La₄O₄Se₃ (C2/m) by r²SCAN+D4 => cell volume per atom 20.9 Å³/atom; vs experiment: La4O4Se3 (Amm2): volume = 21.02 Å³/atom (298 K, diffraction)
AlW₄ (I4/m), spin-unpolarized by PBE => cell volume per atom 15.9 Å³/atom
KLuTe₂ (R3̄m) by HSE06 => cell volume per atom 34.7 Å³/atom
InK₂LiSb₂ (Ibam) by r²SCAN+rVV10 => cell volume per atom 31.4 Å³/atom
Ni₃Si₆Y₂ (Cmmm) by r2SCAN => density 5.19 g/cc, crystal binding energy relative to isolated atoms 5.31 eV atom⁻¹, electronic density of states at the Fermi level N(E_F) 0.25 per eV per atom
I₃O₁₃TlV₂ (Ima2) by r²SCAN+rVV10 => formation energy from the elements -1.20 eV atom⁻¹
AgF₃K (Fd3̄m) by r2SCAN => formation energy from the elements -1.91 eV atom⁻¹
LaTiO3Br (C2/m) by r²SCANh => cell volume per atom 17.5 Å³/atom
VNiH3 (Cmcm) by r2SCAN => cell volume per atom 6.8 Å³/atom
Sr(O2)2 (Immm) by r2SCAN => theoretical band-gap energy 0.00 eV
Y2Ni9Ga (Cmmm) by r2SCAN => density 7.95 g/cc, energy relative to competing phases 4 meV atom⁻¹, crystal binding energy relative to isolated atoms 4.79 eV atom⁻¹, electronic density of states at the Fermi level N(E_F) 0.72 per eV per atom
F₃NaO₃Th₂ (P3) by r2SCAN => magnetization M 0.00 μB per atom
LaYSc2O6 (P21/m) by PBE => magnetization M 0.00 μB per atom
PaZrAs2 (P4/nmm) by r2SCAN => cell volume per atom 22.4 Å³/atom
TaO2F (Pmma) by r²SCAN+rVV10 => magnetization M 0.00 μB per atom
Cr₂LiO₄ (Imma) by r²SCAN+U => formation energy from the elements -2.18 eV atom⁻¹
ordered Rb₀.₅Na₂.₅Bi (P3m1) by r²SCAN+rVV10 => formation energy from the elements -0.48 eV atom⁻¹
chalcopyrite AlCuSe₂ by r²SCANh => cell volume per atom 21.6 Å³/atom; vs experiment: volume = 21.54 Å³/atom (diffraction)
Ca2Bi4O7I2 (Cm) by r²SCAN+rVV10 => formation energy from the elements -1.67 eV atom⁻¹
Cl₆OsTl (F4̄3m) by r2SCAN => highest magnetic moment on any atom 1.61 μ_B, saturation magnetisation μ_0M_s 0.00 T, energy by which FM order is favored over the best competing order -23 meV per magnetic atom
Cs2Mn7As4Te2 (Fmm2) by r²SCAN+rVV10 (remark: the magnetic order is undecided) => magnetization M 0.33 μB per atom
As₂B₃CuS₂ (Pmn2₁) by HSE06 => theoretical band-gap energy 0.58 eV
Ge₂MnO₆Pt (Cmmm) by r2SCAN => highest magnetic moment on any atom 4.30 μ_B, saturation magnetisation μ_0M_s 0.00 T, abs((N_↑ − N_↓)/(N_↑ + N_↓)) at E_F 0.0 %, energy by which FM order is favored over the best competing order -53 meV per magnetic atom
InLi₂Pd (F4̄3m) by r2SCAN => G 22 GPa, elastic modulus 59 GPa
IRhSe (P6₃mc) by HSE06 => theoretical band-gap energy 0.68 eV
AlCoLi₂O₄ (P4₁22) by r²SCAN+U => magnetization M 0.00 μB per atom
Li₄NpO₅ (I4/m) by r2SCAN => highest magnetic moment on any atom 0.97 μ_B, saturation magnetisation μ_0M_s 0.00 T, energy by which FM order is favored over the best competing order -4 meV per magnetic atom
NbO₂V (Cmmm) by r2SCAN => magnetization M 0.00 μB per atom
TiNiSi-type LaPtSn (Pnma) by r2SCAN => cell volume per atom 24.2 Å³/atom; vs experiment: volume = 23.63 Å³/atom (diffraction)
KLiS (P4/nmm) by r2SCAN => density 2.01 g/cc, energy relative to competing phases -41 meV atom⁻¹, crystal binding energy relative to isolated atoms 3.22 eV atom⁻¹
LiSTl (P4/nmm) by r2SCAN => magnetization M 0.00 μB per atom
NaO₈SbVW (P2) by r²SCAN+U (remark: the magnetic order is undecided) => magnetization M 0.08 μB per atom